Crystal  Space group  Method  Volume per atom [Å^3/atom]  observed
BiSrRa  I4/mmm  r2SCAN+rVV10  44.1  -
FeGeS  P21/c  DFT (r2SCAN)  14.0  -
TlSbF6  R-3m  r2SCAN+rVV10  16.0  -
BiMgCaAs  I4/mmm  r2SCAN+rVV10  26.1  -
CuAlSi2As4  I-42m  hybrid DFT (HSE06)  21.1  -
TaS (tantalum monosulfide)  P-6m2  DFT (r2SCAN)  15.3  -
Pb2GeF6  P31m  DFT (r2SCAN)  16.0  -
Zn2PtLa6  P-62m  DFT-PBEsol  27.6  -
Mg3B16  Pm  DFT (r2SCAN)  9.3  -
InBiNa2S4  P2/c  DFT (r2SCAN)  22.2  -
TlNbO3 (thallium niobate)  P4mm  r2SCAN+rVV10  15.2  -
AlCa3Sb3  Pnma  r2SCAN+rVV10  29.3  -
trirutile-type Al2TeO6  -  r2SCAN+rVV10  9.6  -
Zn2Hg3Ca2F10  P-1  DFT (r2SCAN)  15.6  -
TlInB2O6  R-3  DFT (r2SCAN)  11.0  -
LiNiSn2  P-3m1  DFT (r2SCAN)  20.1  -
V3Nb2Rb3O14  P31m  DFT (r2SCAN)  16.8  -
ReLi5O6  P3112  DFT (r2SCAN)  8.5  volume = 8.62 Å³/atom (diffraction)
Be2BO3F  R32  DFT (r2SCAN)  10.1  Be2BO3F (C2/c): volume = 10.13 Å³/atom (diffraction)
Ir2ZnAl  Fm-3m  DFT (r2SCAN)  13.4  -
PtSrGe  P-6m2  DFT (r2SCAN)  24.1  -
AgReO4  I41/a  DFT (r2SCAN)  13.9  volume = 14.18 Å³/atom (297 K, diffraction)
NbO4Cl  Cc  r2SCAN+rVV10  14.7  -
beta-beryllium hydroxide  -  r2SCAN+D3  7.2  volume = 7.38 Å³/atom (diffraction)